First-principles data

## Cu2GeS3 (Imm2), +3% biaxial strain in the (100) plane
r2SCAN results
volume per atom: 19 Å³/atom

## CaTiN2 (I-42d, no. 122)
PBEsol results
volume per atom: 14 Å³/atom
observed: CaTiN2 (Pmmn): volume = 13.41 Å³/atom (293 K, diffraction)

## GeSn8C (R3m, no. 160)
PET-OMAD-S (machine-learned potential) results
volume per atom: 29 Å³/atom

## CN (Pnnm, no. 58)
WC results
volume per atom: 6 Å³/atom

## Nb8Re (I4/mmm, no. 139)
PBEsol results
volume per atom: 17 Å³/atom

## Mg4SiGe3P2As6 (P1, no. 1)
PET-OMat-S (machine-learned potential) results
volume per atom: 24 Å³/atom

## D019 Fe3Ge, -3.6% equibiaxial strain in (0001)
BEEF-vdW results
volume per atom: 12 Å³/atom
observed: unstrained Fe3Ge (P63/mmc): volume = 12.21 Å³/atom (diffraction)

## Hf3Mn3Ru4Ir2 (P4/mmm, no. 123)
HSEsol results
volume per atom: 15 Å³/atom

## PtPd3Ni4 (Cm), no spin
PBEsol results
volume per atom: 13 Å³/atom

## Cr4InGa (P4/nmm, no. 129)
PBEsol results
remark: doubtful
volume per atom: 13 Å³/atom

## Ge7C (P-43m, no. 215), -0.8% equibiaxial strain in (111)
r2SCAN results
volume per atom: 20 Å³/atom

## TiIn2AlO6 (R3), -2% biaxial strain in the (0001) plane
PBEsol results
volume per atom: 11 Å³/atom